compound; space group; case; measured; method; remark; result
Ba-doped polar orthorhombic ZrO₂ (Pca2₁) with Ba on 3.12% of cation sites and charge-compensating vacancies on 1.56% of O sites; -; (111)-oriented film at -1% biaxial strain, single Zr₃₁BaO₆₃ special quasirandom structure; -; DFT-LDA; not checked against measurements; "lattice constant a 5.210 Å; lattice constant b 4.999 Å; lattice constant c 5.034 Å"
wurtzite Al0.75Sc0.25N with Zn on 12.5% of the cation sites and compensating vacancies on 4.17% of the N sites; -; stress-free, one quasi-random Al30Sc12Zn6N46 cell; -; GGA-PBEsol; not checked against measurements; "lattice constant a 3.263 Å; lattice constant c 4.987 Å"
palladinite (PdO); -; -; a = 3.043 Å (tetragonal); GGA-PBEsol; -; "lattice constant a 3.035 Å; lattice constant c 5.340 Å"
Pt₂Si; I4/mmm; -; a = 3.93, c = 5.91 Å (tetragonal); r2SCAN meta-GGA; -; "lattice constant a 3.943 Å; lattice constant c 5.959 Å"
InPdLi₂; F4̄3m; -; -; r2SCAN meta-GGA; -; lattice constant a 6.3569 Å
rock salt GaN with In on 4.17% of the cation sites; -; stress-free, one quasi-random Ga46In2N48 cell; -; r2SCAN meta-GGA; not checked against measurements; lattice constant a 4.240 Å
zinc-blende-type Ga₀.₇₅Sc₀.₂₅N alloyed with B at a cation fraction of 2.08%; -; relaxed lattice parameters and positions (zero stress), one Ga₃₅Sc₁₂BN₄₈ SQS, no configurational averaging; -; GGA-PBEsol; not checked against measurements; lattice constant a 4.566 Å
YGa2; P6/mmm; -; a = 4.197, c = 4.094 Å (polycrystal, powder X-ray diffraction); r2SCAN meta-GGA; the lattice has imaginary phonons at 295 K in one or more functionals; "lattice constant a 4.176 Å; lattice constant c 4.136 Å"
GaPtLi₂; F4̄3m; -; a = 6.069 Å (diffraction); RPBE; -; lattice constant a 6.1318 Å
rutile TiO2 with 4 Sn for Ti in 8 formula units; -; one quasi-random cell, stress-free, space group Cm, the ideal rutile cell's axes a ≤ b; -; DFT-LDA; not checked against measurements; "lattice constant a 4.647 Å; lattice constant b 4.647 Å; lattice constant c 3.057 Å; volume per formula unit 33.01 Å³; largest deviation of a cell angle from 90° 0.2 degrees"
Ga-doped layered hexagonal Al₀.₆₇Sc₀.₃₃N (33.3% of cation sites, layers held flat); -; relaxed lattice parameters and positions (zero stress), one Sc₁₆Al₁₆Ga₁₆N₄₈ SQS, no configurational averaging; -; r2SCAN+rVV10; -; "lattice constant a 3.441 Å; lattice constant c 4.408 Å"
w-Al₀.₆₇Sc₀.₃₃N:Ga with Ga at 8.33% of cation sites; -; (0001)-oriented film at -3% biaxial strain, single Al₂₈Sc₁₆Ga₄N₄₈ special quasirandom structure; -; r2SCAN+rVV10; not checked against measurements; "lattice constant a 3.168 Å; lattice constant c 5.190 Å"